Computed values

Q: What does r²SCAN give for tetragonal ZrZn2Si [P4/mmm]?
A: The average Zr Bader charge is 1.32 e, the average Zn Bader charge is -0.21 e and the average Si Bader charge is -0.89 e.

Q: What does r²SCAN give for K3Li2RuF9 [P-3m1]?
A: The K 3p electron count per atom (filled states) is 6.0, the occupied K 3p band centre relative to the VBM is -11.81 eV, the Ru 4d electron count per atom (filled states) is 5.6, the occupied Ru 4d band centre relative to the VBM is -4.20 eV, the F 2p electron count per atom (filled states) is 5.7 and the occupied F 2p band centre relative to the VBM is -3.91 eV.

Task: estimate the r²SCAN result for orthorhombic CaRhPd [Imma].
Answer: Rh magnetic moment 0.22 μ_B

Q: What does r²SCAN give for tetragonal Ba2In4Ga3Ge [P-4m2]?
A: The interband ε2 at 0.5 eV is 40, the interband ε2 at 0.75 eV is 32, the interband ε2 at 1 eV is 26, the interband ε2 at 1.25 eV is 28, the interband ε2 at 1.5 eV is 28 and the interband ε2 at 2 eV is 24.

Task: estimate the r²SCAN result for orthorhombic AgGa3 [Pmm2].
Answer: interband ε2 at 3 eV 11 and interband ε2 at 5 eV 2.6

Q: What does r²SCAN give for rhombohedral Y2FeIr3 [R-3m]?
A: The magnitude of the Fe spin magnetic moment with spin-orbit coupling is 2.93 μ_B.

Task: estimate the r²SCAN result for tetragonal Rh5Zn4Ga [P4/mmm].
Answer: bulk modulus 200 GPa

Task: estimate the r²SCAN result for triclinic ZnNbF6 [P-1].
Answer: DOS effective mass md* of the conduction band 3.8 m0, effective DOS Nc (T = 300 K) 1.9e+20 cm^-3, energy of the next same-spin conduction band above the lowest conduction band 0.04 eV, energy separation to the opposite-spin conduction band minimum 0.48 eV, mh* 12 m0 and hole density-of-states effective mass 9.2 m0

Task: estimate the r2SCAN+rVV10 result for trigonal TlSrSbI6 [P312].
Answer: average Bader volume of Tl 33.5 Å³, average Bader volume of Sr 20.5 Å³, average Bader volume of Sb 23.2 Å³ and average Bader volume of I 53.6 Å³

Task: estimate the r²SCAN result for monoclinic YAu3Si2 [C2/m].
Answer: average Y Bader charge 1.83 e, average Au Bader charge -0.89 e and average Si Bader charge 0.42 e

Q: What does r²SCAN give for Sr3SiO5 [P4/ncc]?
A: The average Bader volume of Sr is 16.5 Å³, the average Bader volume of Si is 2.8 Å³ and the average Bader volume of O is 15.7 Å³.

Q: What does r2SCAN+U give for triclinic CuCoV4O12 [P1]?
A: The stiffness coefficient c24 is 4.9 GPa, the stiffness coefficient c25 is -1.4 GPa, the stiffness coefficient c26 is 15.7 GPa, the stiffness coefficient c34 is 5.5 GPa, the stiffness coefficient c35 is 14.8 GPa and the stiffness coefficient c36 is 0.2 GPa.

Q: What does r²SCAN give for RaRuTeO6 [P312]?
A: The VB1–VB2 splitting in the spin channel of the VBM is 0.62 eV.

Task: estimate the r²SCAN result for tetragonal Mn7InN2 [P4/mmm].
Answer: shear modulus G 70.7 GPa, Young's modulus 174 GPa, Poisson's ratio (μ) 0.23, D_calc 6.72 g/cc, bulk modulus of elasticity 108 GPa and universal anisotropy index A^U 0.03

Q: What does r²SCAN give for perovskite-type TbRh3B?
A: The unscreened Drude plasma energy is 3.69 eV, the first (lowest) plasmon energy is 7.76 eV, the total solar absorptance of an opaque surface is 48 %, the daylight transmittance of a 10 nm film is 16 % and the interband ε2 averaged over 800–2500 nm is 14.

Task: estimate the r2SCAN shifted to the HSE06 gap result for CaPdVO5 [P-1].
Answer: 589 nm refractive index for polarization 24° off the c-axis 1.83, 589 nm refractive index along an indicatrix axis inclined at 48° to a 2.27 and n (λ = 589 nm, E at 12° to b) 2.53

Task: estimate the r2SCAN+SOC result for HfZrNi2Sn2 [Pm].
Answer: energy separation of the spin-split valence bands 0.00 meV, CB spin splitting 0.00 meV and coefficient α of the linear-in-k spin splitting in the conduction band 0.06 eV Å

Task: estimate the r²SCAN result for monoclinic NaBN2H6 (sodium hydrazinidoborane) [P21/c].
Answer: mean atomic volume 8.9 Å³/atom
When it is measured, the volume is 9.18 Å³/atom (298 K, diffraction).

Task: estimate the r2SCAN+rVV10 result for Cs2PbZnBr6 [Fm-3m].
Answer: Vzz at the Cs nucleus 0.00 ×10²¹ V/m², Vzz at the Pb nucleus 0.00 ×10²¹ V/m², Vzz at the Zn nucleus 0.00 ×10²¹ V/m², Vzz at the Br nucleus 25.1 ×10²¹ V/m², electric field gradient asymmetry η at the bromine nucleus 0.00 and absolute value of the nuclear quadrupole coupling constant of bromine 187 MHz

Task: estimate the r²SCAN result for Zn2TiO4 [Fd-3m].
Answer: average electron effective mass 4.50 m0

Task: estimate the r2SCAN+rVV10 result for Sr2ZrSe4 [Pbam].
Answer: average Bader volume of Sr 19.5 Å³, average Bader volume of Zr 13.9 Å³ and average Bader volume of Se 35.9 Å³

Task: estimate the r²SCAN result for tetragonal ScPtCuAu [I-4m2].
Answer: hyperbolic bandwidth 0.01 eV and interband ε2 averaged over 800–2500 nm 17

Task: estimate the r²SCAN result for orthorhombic Y6Ag5Zn [Cmmm].
Answer: reflectance (λ = 450 nm) 35 %, reflectance (λ = 550 nm) 43 %, reflectance (λ = 633 nm) 49 % and reflectance (λ = 650 nm) 51 %

Task: estimate the r²SCAN result for rhombohedral La2Pd6Ge [R-3m].
Answer: stiffness coefficient c11 173 GPa, stiffness coefficient c12 85.8 GPa, stiffness coefficient c13 102 GPa, stiffness coefficient c33 168 GPa, stiffness coefficient c44 31.5 GPa and stiffness coefficient c14 -0.6 GPa

Task: estimate the r2SCAN+U+rVV10 result for monoclinic AgFeCl5 [C2/c].
Answer: mean atomic volume 26.3 Å³/atom

Task: estimate the r²SCAN result for La3Rh2Ir [C2/m].
Answer: interband ε2 at 0.5 eV 38, interband ε2 at 0.75 eV 28, interband ε2 at 1 eV 19, interband ε2 at 1.25 eV 19, interband ε2 at 1.5 eV 19 and interband ε2 at 2 eV 14

Task: estimate the r²SCAN result for monoclinic VNi2Rh6 [C2/m].
Answer: shear modulus G 126 GPa, Young's modulus 323 GPa, Poisson's ratio (μ) 0.28, D_calc 11.2 g/cc, bulk modulus of elasticity 248 GPa and universal anisotropy index A^U 0.61

Task: estimate the r²SCAN result for tetragonal Sr2AgAu3Sn4 [P-4m2].
Answer: minimum Au–Sn interatomic distance 2.68 Å, minimum Ag–Sn interatomic distance 2.77 Å and minimum Sr–Sn interatomic distance 3.55 Å

Q: What does r2SCAN+rVV10 give for tetragonal Rb3Re2OBr10 [I4/mmm]?
A: The mean atomic volume is 31.3 Å³/atom.

Task: estimate the HSE result for orthorhombic YCuZrS4 [Imma].
Answer: calculated direct band gap 0.81 eV, calculated band gap including spin-orbit coupling 0.81 eV and calculated min. direct gap (incl. SOC) 0.81 eV

Q: What does r²SCAN give for monoclinic CuCd2F8 [C2/m]?
A: The effective electron mass in the b direction is 7.3 m0, the electron effective mass along a direction 5° from [100] is 9.7 m0 and the electron effective mass me* at 5° from the (001) normal is 31 m0.

Q: What does r²SCAN give for cubic UNi2Sn [Fm-3m]?
A: The plasma energy ħω_p is 2.56 eV, the rms band velocity at the Fermi level is 1.76 ×10⁵ m/s and the ρ0 × λ is 17.1 ×10⁻¹⁶ Ω m².